Computed values

| Crystal | Space group | System | Theory | Remark | Result | measured |
|---|---|---|---|---|---|---|
| stannite-type Cu2CdSiTe4 | - | germanium substitutional on cadmium (Ge_Cd), 1 in every 4 substituted | SevenNet-0 (machine-learned potential) | - | substitution energy 0.91 eV | - |
| titanium(IV) oxide-II(110) | Pbcn | 3.5 Å thick film | GGA-PBEsol | - | ionization potential 7.67 eV | TiO2 (P42/mnm): ionisation energy = 8.2 eV ((110) face) |
| YRu2Ga2C | P4/mmm | silver substitutional on ruthenium (Ag_Ru), 1 in every 8 substituted | r²SCAN | - | substitution energy 2.75 eV | - |
| ZrVCuAgGa4 | Pmm2 | - | BEEF-vdW | doubtful: a missing or small moment may come from starting with too little spin, or none | average DOS within approximately ±0.4 eV of the Fermi level 0.655 states/eV per atom | - |
| HMnCl3 | P-1 | neutral Mn vacancy, 30-atom cell | rVV10 | not the ground state | total spin moment m_s of the cell 23 Bohr magnetons; largest atomic spin magnetic moment 4.370 Bohr magnetons | - |
| TiMo2Se6 | P3m1 | - | r²SCAN+rVV10 | - | average DOS within approximately ±0.4 eV of the Fermi level 0.186 states/eV per atom | - |
| CaAgCu4 | F-43m | neutral silver-on-calcium antisite (Ag_Ca), 24-atom supercell | GGA-PBEsol | - | average DOS within approximately ±0.4 eV of the Fermi level 0.334 states/eV per atom | - |
| Heusler MnRu2Ga(110) | - | 6.3 Å thick film | r²SCAN | not the ground state | average DOS within approximately ±0.2 eV of the Fermi level 0.690 states/eV per atom; degree of spin polarisation around E_F 54.59 %; largest atomic spin magnetic moment 3.858 Bohr magnetons | - |
| ZnAl2O4 spinel | Fd-3m | V substituting for Zn, 1 in 8 | r²SCAN | - | total spin moment m_s of the cell 2.926 Bohr magnetons; largest atomic spin magnetic moment 2.210 Bohr magnetons | - |
| Sr2ZrSnO6 | C2/m | neutral zirconium-on-strontium antisite (Zr_Sr), 30-atom supercell, referenced to the pure elements | r²SCAN | - | ΔE_f 2.39 eV | - |
| ZrPd6Zn | P4/mmm | neutral zinc-on-palladium antisite (Zn_Pd) (site 2 of 2), 32-atom supercell | r²SCAN-L | - | average DOS within approximately ±0.4 eV of the Fermi level 0.465 states/eV per atom | - |
| Zn3BiI3 | Pm | - | rSCAN | doubtful: it includes the strain energy of another functional's geometry | heat of formation -0.47 eV atom⁻¹ | - |
| Zn7S3Se4 | Imm2 | - | r²SCAN | - | volume per atom 21.3 Å3/atom | - |
| MgGeO3 | P21/m | sheet, 1 layer | MACE-MPA-0+D3(BJ) (machine-learned potential) | - | cleavage energy E_cl 0.50 J/m² | - |
| AlB2-type BaGa2 | P6/mmm | - | r²SCAN+rVV10 | - | heat of formation -0.58 eV atom⁻¹ | - |
| Pd7Cu2 | P-31m | neutral missing palladium atom (v_Pd) (next to 6 Cu and 6 Pd), 27-atom simulation cell, Pd-rich chemical potentials | PET-OMAD-S (machine-learned potential) | - | ΔE_f 1.44 eV | - |
| Cu2HgSiSeTe3 | Cm | indium substitutional on mercury (In_Hg), 1 in every 4 substituted | r²SCAN+D4 | - | substitution energy 0.10 eV | - |
| PdAu7 | Fm-3m | neutral palladium self-interstitial (Pd_i), 32-atom supercell | r²SCAN | - | average DOS within approximately ±0.4 eV of the Fermi level 0.288 states/eV per atom | - |
| Ca2Mg3Au2Ga | Cm | - | TM | - | average DOS within approximately ±0.4 eV of the Fermi level 0.480 states/eV per atom | - |
| Na2ThF6(11-20) | P-31m | 11.3 Å thick film | GGA-PBEsol | - | E_vac − E_CBM 1.82 eV | - |
| Bi2AsSe(11-20) | R-3m | 10.2 Å thick film | r²SCAN | - | mean distance to the closest neighbouring atom 2.858 angstrom; slab thickness d between the centres of the outermost atoms 8.781 angstrom; min. internuclear distance 2.772 angstrom | - |
| Ti5S4 | I4/m | selenium substitutional on sulfur (Se_S), 1 in every 12 substituted | MACE-MPA-0 (machine-learned potential) | - | substitution energy 0.56 eV | - |
| SrPuO4 | R-3m | nitrogen substitutional on oxygen (N_O) (4-fold site), 1 in every 16 substituted | r²SCAN | doubtful: the cells may be in different spin or electronic states, so their differences needn't come from the stated change | substitution energy 4.05 eV | - |
| Ca11LaAg8Ga4 | I4/mmm | - | TM | - | average DOS within approximately ±0.4 eV of the Fermi level 0.669 states/eV per atom | - |
| CaHOF | Pmn21 | - | PET-OMAD-S (machine-learned potential) | - | volume per atom 11.9 Å3/atom | - |
| PtPd3In4 | R3 | neutral Pd interstitial, 32-atom cell | r²SCAN | - | maximum host-atom displacement 0.403 angstrom | - |
| V2Cr2Al5 | Immm | - | GGA-PBEsol | - | density ρ 4.567 g/cm3; mean distance to the closest neighbouring atom 2.582 angstrom; a-axis lattice constant 3.691 angstrom; lattice constant b 8.114 angstrom; length of lattice vector c 8.275 angstrom; average distance from V to its 12 nearest neighbors 2.685 angstrom | - |
| ordered Sn0.4Si0.2Ge0.4 | Cm | phosphorus substitutional on germanium (P_Ge) (next to 1 Ge, 1 Si and 2 Sn), P doping level: 12.5% | r²SCAN | - | a-axis lattice constant 21.89 angstrom; lattice constant b 4.258 angstrom; length of lattice vector c 5.937 angstrom; mean distance between the dopant and its 4 nearest neighbours 2.507 angstrom; change in average atomic volume -0.230 % | - |
| ordered Mg0.25Cd0.25Zn0.5O(100) | I-4m2 | 6.6 Å thick film | HSEsol | - | calculated band-gap energy 1.95 eV | - |
| Bi4Sb2S2Te7 | - | cadmium substitutional on bismuth (Cd_Bi) (site 2 of 4) in a sheet, Cd doping level: 12.5% | rev-vdW-DF2 | doubtful | work function Φ 5.59 eV | - |
| stannous sulfide(001) | P4/nmm | 23.0 Å thick film | LDA | doubtful: it includes the strain energy of another functional's geometry | surface energy 0.39 J/m² | - |
| La3ScO6 | R-3 | neutral missing scandium atom (v_Sc) (site 2 of 2), 40-atom supercell | r²SCAN | - | calculated largest eigenvalue gap in the neighborhood of the Fermi level 4.468 eV; calculated E_LUMO − E_HOMO 0.000 eV | - |